Simulation summary

Formula & Space group & System & Theory & Volume per atom [Å^3/atom] & observed \\
\hline
rhombohedral B1 Nb2 & R3m & - & DFT (PBEsol) & 14 & - \\
orthorhombic Pd1 Pt1 & Pmmn & - & r2SCAN+SOC & 15 & - \\
AlB4P4Sb & Imm2 & - & PET-OMAD-S (machine-learned potential) & 14 & - \\
orthorhombic Ag3 Ba2 Ga1 & Pmm2 & - & MACE-MPA-0 (machine-learned potential) & 30 & - \\
Sr2Fe2OSe2F2 & I4/mmm & at 8 GPa & r2SCAN meta-GGA & 16 & - \\
TiSi2-type RuAl$_{2}$ & - & - & rev-vdW-DF2 & 14 & - \\
3R-TaSe2 & R3m & - & HSE06+D3(BJ) & 20 & TaSe2 (P63/mmc): volume = 21.58 Å³/atom (diffraction) \\
Ta7W & Cmmm & - & EAM (force field) & 18 & - \\
InAl2N3 & P3m1 & - & SOGGA11 & 12 & - \\
monoclinic Hf1 Pt10 Ta1 & C2/m & - & HSEsol & 15 & - \\
rhombohedral As2 Ba1 Ga2 & R$\bar{3}$m & - & DFT (PBEsol) & 26 & As2 Ba1 Ga2 (P21/c): volume = 25.62 Å³/atom (200 K, diffraction) \\
monoclinic Au2 Cs1 K2 P2 Rb1 & Pm & biaxial ε$_{∥}$ = -1%, (001) plane & HSE06 hybrid DFT & 31 & - \\